First-principles data

[r2SCAN+U] CsFeTiO₄ (Ima2): largest local moment = 3.69 μB, magnetic polarization J = 0.00 T, energetic preference for ferromagnetism over the lowest-lying alternative ordering = -213 meV per magnetic atom
[r2SCAN] ScMn3B2 (P6/mmm): largest local moment = 2.16 μB, magnetic polarization J = 1.05 T, abs(P(E_F)) = 3 %, energetic preference for ferromagnetism over the lowest-lying alternative ordering = 51 meV per magnetic atom
[PBE] LaMgSi (P4/nmm): largest local moment = 0.23 μB, magnetic polarization J = 0.10 T, abs(P(E_F)) = 42 %, energetic preference for ferromagnetism over the lowest-lying alternative ordering = 10 meV per magnetic atom
[r2SCAN+U] MgFeMo₂O₈ (C2/m): largest local moment = 3.42 μB, magnetic polarization J = 0.00 T, energetic preference for ferromagnetism over the lowest-lying alternative ordering = -2 meV per magnetic atom
[r2SCAN+U] KAg2MoF6 (Fm-3m) (remark: the magnetic order is undecided): largest local moment = 1.69 μB, magnetic polarization J = 0.20 T, abs(P(E_F)) = 84 %, energetic preference for ferromagnetism over the lowest-lying alternative ordering = 0.0 meV per magnetic atom
[r2SCAN] ZnNi₃Fe₂O₈ (Imm2): largest local moment = 3.78 μB, magnetic polarization J = 0.82 T, abs(P(E_F)) = 100 %, energetic preference for ferromagnetism over the lowest-lying alternative ordering = -130 meV per magnetic atom
[r2SCAN+U] KCr₃O₈ (C2/m): largest local moment = 2.30 μB, magnetic polarization J = 0.00 T, energetic preference for ferromagnetism over the lowest-lying alternative ordering = -6 meV per magnetic atom
[r2SCAN+rVV10] Rb2NaCuCl6 (P-3m1): largest local moment = 0.80 μB, magnetic polarization J = 0.00 T, energetic preference for ferromagnetism over the lowest-lying alternative ordering = -26.6 meV per magnetic atom
[r2SCAN] CrU₂N₃ (Immm) (remark: the magnetic order is undecided): largest local moment = 1.91 μB, magnetic polarization J = 0.00 T, abs(P(E_F)) = 0.0 %
[PBE] EuRh₃B (Pm-3m): largest local moment = 6.41 μB, magnetic polarization J = 0.91 T, abs(P(E_F)) = 56 %, energetic preference for ferromagnetism over the lowest-lying alternative ordering = 27 meV per magnetic atom
[r2SCAN+rVV10] Mn(NH₃)S (P-1): largest local moment = 3.86 μB, magnetic polarization J = 0.00 T, energetic preference for ferromagnetism over the lowest-lying alternative ordering = -238.7 meV per magnetic atom
[PBE] AgLa₂FeO₆ (P2₁/c): largest local moment = 2.23 μB, magnetic polarization J = 0.00 T, energetic preference for ferromagnetism over the lowest-lying alternative ordering = -3 meV per magnetic atom
[r2SCAN] Mn₂FeGe (P4/mmm): largest local moment = 3.41 μB, magnetic polarization J = 0.00 T, abs(P(E_F)) = 0.0 %, energetic preference for ferromagnetism over the lowest-lying alternative ordering = -31 meV per magnetic atom
[PBE] Li₇CuO₂(O₂)₄ (C2/m): largest local moment = 0.34 μB, magnetic polarization J = 0.00 T, abs(P(E_F)) = 0.0 %, energetic preference for ferromagnetism over the lowest-lying alternative ordering = 0.0 meV per magnetic atom
[r2SCAN+U] Ni2F5 (Cmmm): largest local moment = 1.43 μB, magnetic polarization J = 0.00 T, abs(P(E_F)) = 0.0 %, energetic preference for ferromagnetism over the lowest-lying alternative ordering = -10 meV per magnetic atom
[r2SCAN] KRuF5 (C2/m): largest local moment = 1.17 μB, magnetic polarization J = 0.00 T, energetic preference for ferromagnetism over the lowest-lying alternative ordering = -17 meV per magnetic atom
[r2SCAN] cubic Laves phase TaCo₂: largest local moment = 1.52 μB, magnetic polarization J = 0.95 T, abs(P(E_F)) = 28 %, energetic preference for ferromagnetism over the lowest-lying alternative ordering = 35 meV per magnetic atom
[r2SCAN+U] NiMoO4 (I41md): largest local moment = 1.67 μB, magnetic polarization J = 0.36 T, energetic preference for ferromagnetism over the lowest-lying alternative ordering = 1.2 meV per magnetic atom; vs lab value: NiMoO4 (C2/m): ordered moment = 1.45 μB (for Ni, 1.5 K, neutron powder diffraction)
[r2SCAN] UAuBi₂ (P4/nmm): largest local moment = 2.67 μB, magnetic polarization J = 0.00 T, abs(P(E_F)) = 0.0 %, energetic preference for ferromagnetism over the lowest-lying alternative ordering = -17 meV per magnetic atom; vs lab value: saturation moment per atom = 0.3125 μB (1.8 K, spontaneous magnetization along the easy axis)
[r2SCAN] NiCo₂O₂(BO₃) (P2/m): largest local moment = 2.51 μB, magnetic polarization J = 0.14 T, energetic preference for ferromagnetism over the lowest-lying alternative ordering = -20 meV per magnetic atom
[r2SCAN+U] Ni₂FeTaO₆ (R3): largest local moment = 3.94 μB, magnetic polarization J = 0.00 T, energetic preference for ferromagnetism over the lowest-lying alternative ordering = -31 meV per magnetic atom
[r2SCAN] Ni3Tl2S2 (R-3m) (remark: the magnetic order is undecided): largest local moment = 0.13 μB, magnetic polarization J = 0.04 T, abs(P(E_F)) = 2 %, energetic preference for ferromagnetism over the lowest-lying alternative ordering = 1 meV per magnetic atom
[PBE] Ag₂Mn₃F₁₂ (P-4m2): largest local moment = 3.69 μB, magnetic polarization J = 0.52 T, abs(P(E_F)) = 100 %, energetic preference for ferromagnetism over the lowest-lying alternative ordering = 32 meV per magnetic atom
[r2SCAN+U] Cs₂Mn₂O(AsO₄)₂ (R-3m): largest local moment = 3.13 μB, magnetic polarization J = 0.00 T, energetic preference for ferromagnetism over the lowest-lying alternative ordering = -83 meV per magnetic atom